CoNi₃Cu₂Al₆ (Amm2) was studied in SOGGA, where its density of states within about 0.4 eV of the Fermi level equals 0.391 states/eV per atom. MnRu₅Ga₄ (P4/mmm) was studied in PET-OMat-S (machine-learned potential), where its shear modulus (Hill average) equals 88.22 GPa, its Young's modulus (Hill average) equals 229.6 GPa, its elastic constant C11 equals 283.1 GPa, its elastic constant C12 equals 150.1 GPa, its elastic constant C13 equals 145.2 GPa and its elastic constant C33 equals 287.1 GPa. Within r2SCAN, Au substituting for Ga in Ga2S2Te (I41md) (1 in 12) is found to have a substitution energy of 3.1 eV. A (11-20) slab of BeZn₃S₂Se₂ (R3m) (thickness t = 3.8 Å) was studied in HSE03, where its electron affinity equals 2.9 eV. The Hf_Au defect in purple plague (AuAl₂) (Fm-3m) (on 1 of 16 sublattice sites) was studied in HSE06 (remark: doubtful), where its density of states within about 0.4 eV of the Fermi level equals 0.262 states/eV per atom. Within r2SCAN, C substituting for O in Cu6InO8 (Fm-3m) (3.12% C) is found to have a lattice constant a of 9.138 Å, a mean distance from the doped site to its 3 nearest neighbours of 1.876 Å and a change in volume per atom of 0.265 %. Within PBEsol, the Sb_Sn defect in A15 triniobium tin (on 1 of 8 sublattice sites) is found to have a substitution energy of -0.5 eV. The Ag_Sr defect in strontium orthostannate (Sr₂SnO₄) (Cmce) (on 1 of 8 sublattice sites) was studied in HSE06 (remark: doubtful: it includes the strain energy of another functional's geometry), where its substitution energy equals 7.0 eV. A (110) slab of LiZrPtGa (F-43m) (thickness t = 8.9 Å) was studied in r2SCAN+rVV10, where its work function equals 3.2 eV. Within HSE06, a (100) slab of Ag₂GeS₃ (Imm2) (thickness t = 5.7 Å) is found to have a surface energy of 0.2 J/m². Within r2SCAN, silver thioarsenate (Ag₃AsS₄) (Pmn2₁) is found to have a lattice constant a of 7.815 Å, a lattice constant b of 6.972 Å and a lattice constant c of 6.619 Å. In the lab, it shows a = 7.801, b = 6.973, c = 6.567 Å (diffraction, on the paper's own axes). Si substituting for Sb (next to 3 Ag) in Ba2AgAuSb2 (P-6m2) (1 in 8) was studied in PBEsol, where its substitution energy equals 1.4 eV. HfZr2TiN4 (P3m1) was studied in r2SCAN, where its computed band gap equals 0.0 eV. Within mBEEF, Y₃PdZn₃Ge₂ (P31m) is found to have a density of states within about 0.4 eV of the Fermi level of 0.363 states/eV per atom. Within SevenNet-0 (machine-learned potential), the neutral Mg_Nb defect (site 2 of 2) in MgZrNb₂O₈ (C2) (24-atom supercell, elemental reference states) is found to have a defect formation energy of 7.2 eV. Within PBE0, the Ni_Si defect (6-fold site) in benitoite-type BaSi₄O₉ (on 1 of 8 sublattice sites) is found to have a computed gap between filled and empty levels of 3.895 eV. A (10-10) slab of ordered MgSe₀.₅Te₀.₅ (R-3m) (thickness t = 10.4 Å) was studied in CHGNet 0.3.0 (machine-learned potential), where its surface energy equals 0.4 J/m². A (11-20) slab of Al₅PAsSb₃ (R3m) (thickness t = 4.2 Å) was studied in mTASK, where its electron affinity equals 2.9 eV. Within PET-MAD-S 1.6+D3(BJ) (machine-learned potential), InAl₄As₂Sb₃ (Cm) is found to have a bulk modulus of 56 GPa. The Sb_P defect (site 3 of 5) in GaAl₅P₅As (Pm) (on 1 of 10 sublattice sites) was studied in DD-r2SCANH, where its computed widest gap near the Fermi level equals 1.952 eV and its computed gap between filled and empty levels equals 1.952 eV. The Pd_Ir defect in Y₄IrIn (F-43m) (on 1 of 4 sublattice sites) was studied in r2SCAN, where its lattice constant a equals 13.71 Å, its mean distance from the doped site to its 6 nearest neighbours equals 2.885 Å and its change in volume per atom equals 0.519 %. Within MS-PBEl, the (110) surface of Cs2LiFeCl6 (Fm-3m) (14.1 Å film) (remark: not the ground state; doubtful: it includes the strain energy of another functional's geometry) is found to have a surface energy of 0.1 J/m². Within HSE06, the neutral Vac_Bi defect in TmBi₂O₄Cl (P4/mmm) (cell size N_atoms = 32) is found to have a density of states within about 0.4 eV of the Fermi level of 0.179 states/eV per atom, a spin polarisation near the Fermi level of -48.44 %, a net spin moment of the cell of 10.99 μB and a largest spin moment on one atom of 1.976 μB. Na₂Li₂HfO₄ (C2/m) was studied in PBEsol, where its volume equals 12 Å³ per atom. PtAgF₆ (P-31c) was studied in LDA (remark: doubtful: it includes the strain energy of another functional's geometry), where its energy of formation equals -1.4 eV per atom. A (100) slab of CsBi₂F₇ (Cmmm) (thickness t = 10.9 Å) was studied in r2SCAN+SOC (remark: doubtful: it includes the strain energy of another functional's geometry), where its surface energy equals 0.3 J/m². A (110) slab of Ta₃Pt₄ (I4/mmm) (thickness t = 9.5 Å) was studied in PBEsol, where its surface energy equals 2.1 J/m². GeSH₂ (Cm) was studied in r2SCAN, where its computed widest gap near the Fermi level equals 2.613 eV and its computed gap between filled and empty levels equals 2.613 eV. The Ga_Cd defect (site 4 of 6) in Cd₆STe₅ (P3m1) (on 1 of 18 sublattice sites) was studied in r2SCAN, where its computed widest gap near the Fermi level equals 0.727 eV and its computed gap between filled and empty levels equals 0.000 eV. ZrNb₂CN₂ (P-3m1) was studied in r2SCAN+rVV10, where its density of states within about 0.4 eV of the Fermi level equals 0.368 states/eV per atom. Within PBEsol, VW₃Co₄Ge₄ (Pm) is found to have an energy of formation of -0.2 eV per atom. Within r2SCAN, a (100) slab of Ag₂In₃ (C2/m) (thickness t = 13.5 Å) is found to have a mean distance to the nearest neighbour of 2.873 Å, a distance between the film's outermost nuclei of 12.22 Å and a shortest distance between two atoms of 2.818 Å.